trigonal In2Ga6Se7S [P3m1], (0001) in-plane biaxial strain of +1%, no out-of-plane cell relaxation | CAM-B3LYP | computed energy band gap: 3.75 eV
K2SnTaO6 [Fm-3m] | LDA | density of states within about 0.2 eV of the Fermi energy: 0.489 states/eV per atom
rhombohedral B5PAsSb3 [R3m], biaxially strained by +0.75% in the (10-10) plane | HSE06 (remark: without LO-TO splitting) | highest-frequency Γ mode without LO–TO splitting: 758 cm^-1
tetragonal Cd2SnSiP4 [I-42m] | SG4 | computed energy band gap: 0.28 eV
Zr3S2Se4 [P-3m1], on the lattice of Pt3S2Se4 | optB88-vdW | density of states within about 0.2 eV of the Fermi energy: 0.174 states/eV per atom
PtAg5 [Cmmm] | HSE06 (remark: without LO-TO splitting) | highest-frequency Γ mode without LO–TO splitting: 166 cm^-1
NiAs-type MgS [P63/mmc] | r²SCAN | ω_max(Γ) of the simulation cell: 416.5 cm^-1
cubic Mg4SSe3 [Pm-3m], uniaxial [110] strain of -0.8% | optPBE-vdW | V/N: 20.1 A^3/atom
MgZn3STe3 [Pmm2] | PBEsol | K0: 51 GPa
cubic MgNi4Sb [F-43m] | OFR2 | density of states within about 0.2 eV of the Fermi energy: 0.895 states/eV per atom
scheelite-type YAsO4 [I41/a] | LDA | computed energy band gap: 4.18 eV
monoclinic Rh3Pt6ZnCd2 [C2/m] | MACE-MPA-0 (machine-learned potential) | GH: 72.40 GPa | Young's modulus (Voigt–Reuss–Hill average): 194.2 GPa | ω_max(Γ) of the simulation cell: 204.0 cm^-1 | formation energy referenced to the Cmmm phases of RhPt2Zn and RhPt2Cd: 4.236 meV per atom | ν_VRH: 0.341 | isotropic aggregate VP: 4.363 km/s
titanite-type CaGe2O5 [C2/c] | DD-RSH-CAM | computed minimum direct band gap: 6.546 eV
anti-CdI2-type Ti2O [P-3m1], -1% uniaxial strain along [1-100] | OFR2 | V/N: 11.9 A^3/atom
triclinic Pt5Sn [P-1] | HSE06 | density of states within about 0.4 eV of the Fermi energy: 0.510 states/eV per atom
monoclinic MgZrF6 [C2/m] | WC | formation energy: -3.70 eV atom⁻¹
CsLiSe [P4/nmm] | mTASK | conduction-band effective mass: 0.60 m₀
cubic AgLa [Pm-3m] | PET-OMAD-S (machine-learned potential) | V/N: 26.7 A^3/atom [expt.: volume = 26.58 Å³/atom (diffraction)]
tetragonal AlGaN2 [P4/mmm], superlattice with a 3 + 3 repeat | PET-OMAD-S+D3(BJ) (machine-learned potential) | V/N: 8.7 A^3/atom
SnGe7Si4 [P3m1] | PET-MAD-S 1.6 (machine-learned potential) | min. optical phonon freq. at Γ (imag. as negative): 39.44 cm^-1
Pt4SiGe [Imma] | r²SCAN | formation energy: -0.45 eV atom⁻¹
tetragonal IrPd3 [I4/mmm] | PBEsol | V/N: 14.3 A^3/atom
tetragonal Sr2FeO2F2 [I4/mmm] | r2SCAN+rVV10 | V/N: 14.5 A^3/atom
YSc2AlN4 [R-3m], at 3 GPa | revM11 | computed energy band gap: 6.75 eV